Calculated properties

Dy3Sc2Ga3O12 (Ia-3d)
functional: r²SCAN
V/N: 12 Å^3/atom

monoclinic AuTaNb₂O₈ (C2/c)
functional: r²SCAN
V/N: 14 Å^3/atom

Bi6Hf9Te16 (P-3)
functional: r2SCAN+rVV10
V/N: 32 Å^3/atom

TlScHf2N2 (P63/mmc)
functional: LDA
V/N: 14 Å^3/atom

monoclinic SnNb₂AsO₇F (Pc)
functional: r2SCAN+rVV10
V/N: 14 Å^3/atom

Zr8W16O63Te (R3)
functional: r²SCAN
V/N: 18 Å^3/atom

monoclinic indium orthovanadate (C2/m)
functional: r2SCAN+rVV10
V/N: 14 Å^3/atom
experiment: InVO4 (Cmcm): volume 13.53 Å³/atom (diffraction)

orthorhombic CrTi₂O₅ (Cmcm)
functional: r²SCAN
V/N: 11 Å^3/atom
experiment: CrTi2O5 (C2/c): volume 10.37 Å³/atom (diffraction)

monoclinic Zr₄Zn₂O (C2/m)
functional: r²SCAN
V/N: 18 Å^3/atom

tetragonal FeCoBe₂ (I4/mmm)
functional: r²SCAN
V/N: 9 Å^3/atom

rhombohedral molybdic anhydride (R3)
functional: r2SCAN+U
V/N: 17 Å^3/atom
experiment: MoO3 (Pnma): volume 12.69 Å³/atom (diffraction)

rhombohedral Sc₂ZrTa₂C₄ (R3̄m)
functional: r²SCAN
V/N: 13 Å^3/atom

PbHf15O32 (P1)
functional: r²SCAN
V/N: 12 Å^3/atom

Heusler Co2NbAl (Fm-3m)
functional: r²SCAN
V/N: 13 Å^3/atom

monoclinic ZrTi₂N₃ (C2/m)
functional: r²SCAN
V/N: 10 Å^3/atom

Ba2Sb (I4/mmm)
functional: GGA-PBEsol
V/N: 41 Å^3/atom

cubic Zr₃₁N₃₂ (Pm3̄m)
functional: r²SCAN
V/N: 12 Å^3/atom

hexagonal Mo₂Ge₂C (P6₃/mmc)
functional: r²SCAN
V/N: 15 Å^3/atom

orthorhombic CsPd₂Sb (Pmmn)
functional: r2SCAN+rVV10
V/N: 29 Å^3/atom

orthorhombic Mn₃AlC (Cmcm)
functional: r²SCAN
V/N: 12 Å^3/atom

SbTeF7 (P1)
functional: r2SCAN+rVV10
V/N: 15 Å^3/atom

Li2GaAlTe4 (I-4)
functional: HSE06+D3
V/N: 28 Å^3/atom

KNiVS4 (P42/mnm)
functional: r2SCAN+rVV10
V/N: 24 Å^3/atom

monoclinic Pd₇Te₃ (C2/m)
functional: r²SCAN
V/N: 18 Å^3/atom

trigonal KCu₃S₂ (P3̄m1)
functional: r²SCAN
V/N: 23 Å^3/atom
experiment: KCu3S2 (C2/m): volume 18.23 Å³/atom (diffraction)

tetragonal TiVCoHg (P4/nmm)
functional: r²SCAN
V/N: 15 Å^3/atom

Ca3SnGe2(BO3)6 (P-1)
functional: r²SCAN
V/N: 10 Å^3/atom

Ag8InAl6TcF32 (P-1)
functional: r²SCAN
V/N: 12 Å^3/atom

Be2Al2O5 (C2221)
functional: HSE
V/N: 8 Å^3/atom

TmMg2 (P4/nmm)
functional: r²SCAN
V/N: 25 Å^3/atom

rhombohedral sodium hexafluoroarsenate(V)
functional: r²SCAN
V/N: 14 Å^3/atom

monoclinic AgBi₁₂Ga₁₁O₄₈ (C2/m), without spin polarization
functional: HSE
V/N: 12 Å^3/atom